Calculated properties

crystal, space group, functional, theoretical band gap [eV], experiment
trigonal Cs3Sb2Br9, P-3m1, HSE06 hybrid DFT, 2.56, "optical gap 2.52 eV (powder, absorption edge)"
tetragonal TlRuO4, I4_1/a, r2SCAN meta-GGA, 0.00, -
orthorhombic Mg2InSbN4, Pmn2_1, r2SCANh, 2.22, -
monoclinic WSi2O7, P2_1, r2SCAN+rVV10, 3.46, -